Calculated properties

crystal; space group; case; functional; remark; result; expt.
SnSiGe2; P-4m2; ε_[001] = +2.4%, uniaxial; DFT (PBE); -; "length of lattice vector a 4.143 Å; length of lattice vector c 12.12 Å; volumetric mass density 4.661 g/cm3; ⟨dNN⟩ 2.544 Å; shortest bond length from Sn to its first coordination sphere 2.648 Å; longest center-to-vertex distance in the Sn coordination polyhedron 2.659 Å"; -
W2SSeTe2; P3m1; (0001)-plane biaxial strain: +3%; r2SCAN+D3(BJ); -; "length of lattice vector a 3.480 Å; length of lattice vector c 13.30 Å; volumetric mass density 8.739 g/cm3; ⟨dNN⟩ 2.583 Å; shortest bond length from Te to its first coordination sphere 2.718 Å; longest center-to-vertex distance in the Te coordination polyhedron 2.726 Å"; -
β-InSe; -; (0001)-plane biaxial strain: +1.6%; PBE+D3(BJ); -; "length of lattice vector a 4.098 Å; length of lattice vector c 16.59 Å; volumetric mass density 5.337 g/cm3; ⟨dNN⟩ 2.676 Å; shortest bond length from Se to its first coordination sphere 2.676 Å; longest center-to-vertex distance in the Se coordination polyhedron 2.676 Å"; "unstrained InSe (P63/mmc): a = 4, c = 16.62 Å (powder, X-ray diffraction); unstrained InSe (hexagonal, P63/mmc): density = 5.55 g/cm³"
RuCo2NiSi8; P4/mmm; at a pressure of 2 GPa; DFT (PBEsol); -; "length of lattice vector a 5.332 Å; length of lattice vector c 5.503 Å; volumetric mass density 5.332 g/cm3; ⟨dNN⟩ 2.309 Å; shortest bond length from Co to its first coordination sphere 2.297 Å; longest center-to-vertex distance in the Co coordination polyhedron 2.297 Å"; -
Cu3Ni3In2Sb2; Pmm2; -2.4% biaxial strain in the (001) plane; DFT (PBEsol); -; "length of lattice vector a 4.079 Å; lattice constant b 5.091 Å; length of lattice vector c 7.510 Å; volumetric mass density 8.941 g/cm3; ⟨dNN⟩ 2.467 Å; shortest bond length from In to its first coordination sphere 2.547 Å"; -
Bi4O4SeTe; C2/m; -; DFT (PBE); -; "length of lattice vector a 13.24 Å; lattice constant b 3.976 Å; length of lattice vector c 7.952 Å; volumetric mass density 9.187 g/cm3; ⟨dNN⟩ 2.549 Å; lattice angle β of the conventional cell 107.1 °"; -
ZrTiPd2Si4; Pm; -; DFT (r2SCAN); -; "length of lattice vector a 4.989 Å; lattice constant b 3.537 Å; length of lattice vector c 7.146 Å; volumetric mass density 6.125 g/cm3; ⟨dNN⟩ 2.451 Å; lattice angle β of the conventional cell 93.48 °"; -
MnFe3; C2/m; (001)-plane biaxial strain: +1%; DFT (PBE); doubtful; "length of lattice vector a 8.377 Å; lattice constant b 2.500 Å; length of lattice vector c 4.341 Å; volumetric mass density 8.252 g/cm3; ⟨dNN⟩ 2.494 Å; shortest bond length from Fe to its first coordination sphere 2.493 Å"; -
GeSb2Se4; I-4m2; -; DFT (r2SCAN); -; "length of lattice vector a 5.694 Å; length of lattice vector c 11.26 Å; volumetric mass density 5.752 g/cm3; ⟨dNN⟩ 2.817 Å; shortest bond length from Se to its first coordination sphere 2.786 Å; longest center-to-vertex distance in the Se coordination polyhedron 2.847 Å"; -
ZrNbF6; Fm-3m; -1% biaxial strain in the (111) plane; DFT (PBE); -; "length of lattice vector a 8.355 Å; volumetric mass density 3.397 g/cm3; ⟨dNN⟩ 2.084 Å; shortest bond length from Zr to its first coordination sphere 2.082 Å; longest center-to-vertex distance in the Zr coordination polyhedron 2.082 Å; strain component in the direction normal to (111) 1.820 %"; -
Ti4CN; I-4m2; (001)-plane biaxial strain: -0.5%; DFT (PBEsol); -; "length of lattice vector a 4.137 Å; length of lattice vector c 8.826 Å; volumetric mass density 4.782 g/cm3; ⟨dNN⟩ 2.060 Å; shortest bond length from Ti to its first coordination sphere 2.049 Å; longest center-to-vertex distance in the Ti coordination polyhedron 2.074 Å"; -
Zr3GeO8; I-42m; +1% uniaxial strain along [110]; DFT (PBE); -; "length of lattice vector a 5.057 Å; length of lattice vector c 10.55 Å; volumetric mass density 5.838 g/cm3; ⟨dNN⟩ 1.961 Å; shortest bond length from O to its first coordination sphere 1.795 Å; longest center-to-vertex distance in the O coordination polyhedron 2.199 Å"; unstrained Zr3GeO8 (I-42m): a = 5.005, c = 10.452 Å (diffraction)
elpasolite Cs2LiYCl6; Fm-3m; at a pressure of 1.5 GPa; DFT (PBE); -; "length of lattice vector a 10.38 Å; volumetric mass density 3.406 g/cm3; ⟨dNN⟩ 2.795 Å; shortest bond length from Li to its first coordination sphere 2.570 Å; longest center-to-vertex distance in the Li coordination polyhedron 2.570 Å; relative volume change -6.305 %"; "Cs2LiYCl6 (Fm-3m) at ambient pressure: density = 3.31 g/cm³; Cs2LiYCl6 (elpasolite (cubic K2NaAlF6 type), Fm-3m) at ambient pressure: a = 10.479 Å (powder X-ray diffraction)"
YTiCo11; Imm2; -; DFT (PBE); -; "length of lattice vector a 4.670 Å; lattice constant b 8.336 Å; length of lattice vector c 8.317 Å"; -
PtTe; R-3m; -; PBE+D3(BJ); -; "length of lattice vector a 3.958 Å; length of lattice vector c 19.61 Å; volumetric mass density 12.08 g/cm3; ⟨dNN⟩ 2.600 Å; shortest Pt nearest-neighbor distance 2.600 Å"; a = 3.961, c = 19.815 Å (ZrCl-type rhombohedral, 200 K, hexagonal setting, single crystal x-ray diffraction)
Sm2NiC4; Ibam; -; DFT (PBE); -; "length of lattice vector a 7.472 Å; lattice constant b 10.04 Å; length of lattice vector c 5.190 Å"; -
ferroelectric NaNO2; -; ε_[001] = +1.6%, uniaxial; DFT (PBEsol); -; "length of lattice vector a 3.533 Å; lattice constant b 5.407 Å; length of lattice vector c 5.610 Å; volumetric mass density 2.138 g/cm3; ⟨dNN⟩ 1.565 Å; shortest bond length from O to its first coordination sphere 1.267 Å"; "NaNO2 (Imm2): a = 3.518, b = 5.382, c = 5.535 Å (120 K, on the paper's own axes); unstrained NaNO2 (Imm2): density = 2.164 g/cm³"
Pb2Cd3ZnSe6; P4/mmm; -; DFT (r2SCAN); -; "length of lattice vector a 4.165 Å; length of lattice vector c 17.05 Å; volumetric mass density 7.249 g/cm3; ⟨dNN⟩ 2.769 Å; shortest bond length from Pb to its first coordination sphere 2.945 Å; longest center-to-vertex distance in the Pb coordination polyhedron 3.018 Å"; -
GdYbAl2O6; P-3m1; at a pressure of 10 GPa; DFT (PBEsol); -; "length of lattice vector a 3.373 Å; length of lattice vector c 11.25 Å; volumetric mass density 7.196 g/cm3; ⟨dNN⟩ 1.900 Å; shortest bond length from Al to its first coordination sphere 1.781 Å; longest center-to-vertex distance in the Al coordination polyhedron 1.947 Å"; -
Sb2Te3; -; sheet, +1% in-plane uniaxial strain perpendicular to the shortest lattice vector; DFT-LDA; -; "length of lattice vector a 4.188 Å; lattice constant b 10.46 Å; ⟨dNN⟩ 2.894 Å; vertical distance between the top and bottom atoms 6.393 Å; shortest bond length from Sb to its first coordination sphere 2.831 Å; longest center-to-vertex distance in the Sb coordination polyhedron 3.281 Å"; -